trigonal InGaAlN3 in P3m1, #156, biaxial ε_∥ = -0.75%, (0001) plane; PBEsol; cell volume per atom 12 A^3/atom
cubic PbNbO3 in Pm-3m, #221; PBE; bulk modulus B 178 GPa
4H-silicon carbide, biaxial ε_∥ = -1.5%, (0001) plane; LDA; elastic strain energy 9.463 meV atom⁻¹; mean in-plane stress (negative in compression) -9.875 GPa
trigonal SnGe2SiO8 in P3m1, #156; r2SCAN; calculated band gap 3.5 eV
Zr2TiNiSi4 in Pm, -2% uniaxial strain along [010]; PBE; near-Fermi-level density of states (DOS, window half-width ≈ 0.2 eV) 0.519 states/eV per atom; elastic strain energy 3.266 meV atom⁻¹; uniaxial stress (+ tensile, − compressive) -3.304 GPa
cubic VFe2Si in Fm-3m, #225; SCAN; near-Fermi-level density of states (DOS, window half-width ≈ 0.2 eV) 0.748 states/eV per atom; mean carrier speed at the Fermi energy 1.700 10⁵ m/s; spin polarization near the Fermi level 88.46 %; largest local spin magnetic moment μ_spin 0.690 Bohr magnetons
anti-K2NiF4-type Ba4Sb2O; PBE; cell volume per atom 37 A^3/atom; vs measured: volume = 33.55 Å³/atom (diffraction)
GeSi2 in I-4m2; PBE; cell volume per atom 21 A^3/atom
tetragonal Sc3Si6N11 in P4bm, #100; PET-OMAD-S (machine-learned potential); formation energy from the elements -1.4 eV per atom
monoclinic VSnSe4 in P2/m, #10; r²SCAN+rVV10; calculated band gap 0.0 eV
FeInGaO4 in R3m; rVV10 (remark: not the ground state); near-Fermi-level density of states (DOS, window half-width ≈ 0.2 eV) 0.431 states/eV per atom; spin polarization near the Fermi level -92.92 %; largest local spin magnetic moment μ_spin 3.637 Bohr magnetons
double perovskite Ba2LuSbO6; PBE; cell volume per atom 15 A^3/atom
cubic ZrZn3 in Fm-3m, #225; PET-MAD-S 1.6 (machine-learned potential); bulk modulus B 90 GPa
ZrTiO4 in Cmmm, +2.25% uniaxial strain along [010], other dimensions held; PBEsol; hole eff. mass (directional harmonic avg.) 2.167 m_0; elastic strain energy 7.199 meV atom⁻¹; uniaxial stress (+ tensile, − compressive) 9.099 GPa
hexagonal tungsten carbide; PBE; cell volume per atom 11 A^3/atom; vs measured: volume = 10.38 Å³/atom (300 K, diffraction)
orthorhombic Si3C2Ge in Imm2, #44, uniaxial [100] strain of +1.6%, laterally clamped; PBEsol; near-Fermi-level density of states (DOS, window half-width ≈ 0.2 eV) 0.129 states/eV per atom; uniaxial stress (+ tensile, − compressive) 3.737 GPa
rhombohedral InGaO3 in R32, #155, biaxial ε_∥ = +1%, (0001) plane; LDA; cell volume per atom 11 A^3/atom; vs measured: unstrained InGaO3 (P63/mmc): volume = 11.42 Å³/atom (diffraction)
Sr4RhTaO8 in C2/m, +6.75% shear strain between [100] and [010]; PBE (remark: doubtful: the gap is so narrow that the bands may be crossed or inverted); calculated band gap 0.1 eV
tetragonal LiScFe2O4 in P4/mmm, #123, P = 2 GPa; PBE; unit-cell edge length a 3.742 Å; lattice constant c 5.731 Å; density 4.710 g cm⁻³; mean nearest-neighbour distance 1.993 Å; shortest Fe–X distance (X in the first shell) 1.872 Å; d_max from Fe to its first coordination shell 1.872 Å
MgNb2O6 in Pbcn; PBEsol; d_max from O to its first coordination shell 2.289 Å
orthorhombic MnCoB2 in Amm2, #38; PET-OMat-S (machine-learned potential); Hill-averaged shear modulus G_H 130.0 GPa; polycrystalline Young's modulus (Hill) 331.6 GPa; ν_H 0.276; polycrystalline longitudinal elastic wave velocity v_l 7.731 km/s; transverse sound velocity v_t of the polycrystalline aggregate 4.302 km/s; Debye temperature derived from elastic moduli 712.9 K
orthorhombic KLaHf2O6 in Amm2, #38; MACE-MPA-0 (machine-learned potential) (remark: without LO-TO splitting); highest optical phonon frequency at Γ 763 cm^-1
orthorhombic SnSi3O8 in Cmmm, #65; PBEsol; CBM effective mass 0.35 m_0
Fe5Co4Pd in P4/m, -2.4% uniaxial strain along [110]; RPBE; calculated band gap 0.0 eV